We ran GGA-PBEsol on gamma-CuTi-type TiAg and found that its E$_f$ is -0.1 eV/atom. Experimentally, it has a formation enthalpy of -3.199 kJ/mol, or -0.01658 eV/atom (powder, direct synthesis calorimetry).
We ran GGA-PBE on a neutral missing aluminum atom in AlN (aluminium nitride) (F-43m) (54-atom cell) and found that its net magnetic moment of the simulation cell (spin only) is 3 μ_B and its maximum spin magnetic moment on a single atom is 0.438 μ_B.
When HfZrV$_4$H$_8$ (I-4) is calculated with PET-OMat-S (machine-learned potential), the transverse wave speed c$_T$ in a polycrystalline solid is 2.989 km/s and the Debye temperature (elastic) is 493.0 K.
When a 2D sheet of ScSb$_3$Te$_6$ is calculated with r²SCAN+rVV10, the CBM depth below vacuum is 4.5 eV.
We ran GGA-PBE on PbTa$_3$C$_2$Ge$_2$ (Cmm2) (remark: doubtful: the average over energy may be far from the value at the Fermi level itself, and can even change the other way) and found that its D(E) averaged from about 0.4 eV below to about 0.4 eV above E$_F$ is 0.551 states/eV per atom.
When the BaGe$_5$(110) surface (Imma) (8.4 Å film) is calculated with GGA-PBEsol, the surface energy σ is 0.7 J m⁻².
When MgZnTe$_2$ (P-4m2) is calculated with GGA-PBE, the direction-averaged optical dielectric constant is 7.072 and the zero-frequency electronic refractive index (directional average) is 2.659.
We ran GGA-PBE on tungsten-site niobium in delta-tungsten mononitride (1 in 18) and found that its ΔE$_{sub}$ is -2.3 eV.
When PbCdSnTe$_3$ (Cm) is calculated with GGA-PBEsol, the lattice constant a is 19.28 Å, the unit cell dimension b is 4.434 Å, the unit-cell edge length c is 8.800 Å, the volumetric mass density is 7.457 g cm⁻³, the average nearest-neighbour interatomic distance is 3.076 Å and the angle between the a and c axes of the conventional cell is 103.6 degrees.
When Na$_2$Se$_3$ (disodium triselenide) (Cmc2$_1$) is calculated with vdW-DF-cx, the calculated bandgap energy is 0.5 eV.
When orthorhombic tungsten(IV) telluride is calculated with DFT-LDA (remark: doubtful: it includes the strain energy of another functional's geometry), the E$_f$ is -0.1 eV/atom. In the lab, it shows a formation enthalpy of -38 kJ/mol (single crystal, 298.15 K, fluorine combustion calorimetry).
When the TaVRu$_2$(110) surface (P4/mmm) (10.3 Å film) is calculated with rSCAN, the electron work function is 4.8 eV.
We ran PBE+D3 on a neutral Mg vacancy in MgCdSn2O6 (R3) (40-atom cell, from the pure elements) (remark: doubtful: it includes the strain energy of another functional's geometry) and found that its formation energy E$_f$ is 9.8 eV.
When ScVGe$_4$ (F222) is calculated with GGA-PBE, the atomic volume is 17 A^3/atom.
We ran PBE0@PBE on Y$_2$O$_3$ (yttrium sesquioxide) (Pccn) and found that its calculated minimum direct band gap is 5.511 eV. Experimentally, Y2O3 (cubic, Ia-3) has a band gap of 5.6 eV.
We ran r²SCAN on the (010) surface of Ag2PdO2 (Immm) (4.6 Å film) and found that its electron work function is 5.0 eV.
When the B1 yttrium(III) nitride(001) surface (12.3 Å film) is calculated with GGA-PBE, the ionization potential (IP) is 3.2 eV.
When the TaMoCo$_2$(110) surface (Pmmm) (8.6 Å film) is calculated with GGA-PBE, the electron work function is 4.4 eV.
When sulfur-site nitrogen (site 6 of 6) in Sn$_2$S$_3$Se (P3m1) (1 in 18) is calculated with PBE+D3(BJ) (remark: doubtful), the net magnetic moment of the simulation cell (spin only) is 0.992 μ_B.
We ran PET-OMAD-S (machine-learned potential) on TiPt$_3$Si$_3$Ge (Pm) and found that its E$_f$ is -0.6 eV/atom.
We ran HSE06@PBE on the Zn$_2$CdS$_3$(100) surface (Cmc2$_1$) (5.9 Å film) and found that its CBM depth below vacuum is 3.5 eV.
We ran HSE on vanadium-site cadmium in CrVO$_3$ (R3c) (1 in 8) and found that its net magnetic moment of the simulation cell (spin only) is 11 μ_B and its maximum spin magnetic moment on a single atom is 2.433 μ_B.
We ran GGA-PBEsol on the (0001) surface of alpha-Ga2O3 (R-3c) (9.0 Å film) and found that its CBM depth below vacuum is 4.0 eV. In the lab, Ga2O3 (C2/m) shows an electron affinity of 4 eV (approximate).
When the fluorite cadmium difluoride(111) surface (Fm-3m) (15.9 Å film) is calculated with PBE0@PBE, the CBM depth below vacuum is 4.6 eV. When CdF2 (fluorite, Fm-3m) is measured, the electron affinity is 4 eV (single crystal, photoemission yield).
When the B1 hafnium(III) nitride(001) surface (9.1 Å film) is calculated with rev-vdW-DF2, the D(E) averaged from about 0.2 eV below to about 0.2 eV above E$_F$ is 0.494 states/eV per atom.
We ran revTPSS on In$_4$AsP$_3$ (P-43m) (remark: doubtful: it includes the strain energy of another functional's geometry) and found that its E$_f$ is -0.2 eV/atom.
We ran MACE-MPA-0 (machine-learned potential) on InGa2Al2P5 (Cm) and found that its E$_f$ is -0.5 eV/atom.
We ran r²SCAN on the PdNiGeSi(001) surface (P2$_1$) (16.7 Å film) and found that its average nearest-neighbour interatomic distance is 2.359 Å, its film thickness (nucleus to nucleus) is 15.70 Å and its separation of the closest pair of atoms is 2.254 Å.
When germanium-site bismuth (site 2 of 2) in Ge$_3$SiO$_8$ (C2/m) (16.7% Bi) is calculated with GGA-PBEsol (remark: doubtful), the net magnetic moment of the simulation cell (spin only) is 0.485 μ_B and the maximum spin magnetic moment on a single atom is 0.120 μ_B.
We ran r²SCAN on the B1 magnesium selenide(001) surface (10.9 Å film) and found that its surface energy σ is 0.4 J m⁻².
We ran HSE on Ge$_3$Si$_{11}$ (Cm) (remark: doubtful: the k-points may have missed a band edge, or a crossing of bands) and found that its calculated largest energy gap near the Fermi level is 1.211 eV and its calculated energy separation between the highest filled and lowest empty states is 1.211 eV.
We ran PBEsol+D3(BJ) on the (11-20) surface of wurtzite ZnS (P63mc) (5.7 Å film) and found that its CBM depth below vacuum is 3.4 eV. In experiments on ZnS (phase not stated), the electron affinity is 3.9 eV (300 K).